Formula, Symmetry, Method, Remark, Formation energy from the elements [eV/atom], experimental value
ScMo2B4, Immm, r2SCAN+rVV10+SOC, -, -0.73, -
zinc-blende GaN, -, r²SCAN, -, -0.65, "GaN (P63mc): formation enthalpy -160 kJ/mol (298 K, thermochemical tables)"
AlGaTiV, "Pmmm, no. 47", RPA@r2SCAN, -, -0.36, -
C2GaSiZr4, "P-6m2, no. 187", GGA-PBEsol, -, -0.83, -
GaMnO8P2, "C2, no. 5", r²SCAN, -, -2.25, -
Hg3Mg2Se3SnTe3, "Cm, no. 8", PET-MAD-S 1.6 (machine-learned potential), -, -0.57, -
CdHg2S2Se, "Cmc21, no. 36", LDA, doubtful: it includes the strain energy of another functional's geometry, -0.33, -
TiGe3Te8, P2, optB86b-vdW, doubtful: it includes the strain energy of another functional's geometry, -0.10, -
FINa, "I4/mmm, no. 139", LDA, doubtful: it includes the strain energy of another functional's geometry, -1.83, -
BeCd3O4, "I-42m, no. 121", GGA-PBEsol, -, -1.40, -
MgS2TeZn2, "Imm2, no. 44", r2SCAN+SOC, doubtful: it includes the strain energy of another functional's geometry, -0.97, -
CHf3N3Zr, "Pmmm, no. 47", LDA, -, -2.13, -
K2O3Pb2, "I213, no. 199", r²SCAN, -, -1.42, -
HSeTl, "P-1, no. 2", SCAN+rVV10, doubtful: it includes the strain energy of another functional's geometry, -0.11, -
As4Hf3, "I-43d, no. 220", PET-OMAD-S (machine-learned potential), -, -0.86, -
AgGaSTe, "Cc, no. 9", r²SCAN, -, -0.47, -